Task: estimate the DFT-r2SCAN result for double perovskite BiCs2F6Na.
Answer: cell volume per atom 19.2 Å^3/atom
Experiment gives BiCs2F6Na (Fm-3m) a volume of 19.40 Å³/atom (diffraction).

Task: estimate the DFT-r2SCAN result for Li2O6RuSb (#148).
Answer: ΔEf -1.64 eV atom⁻¹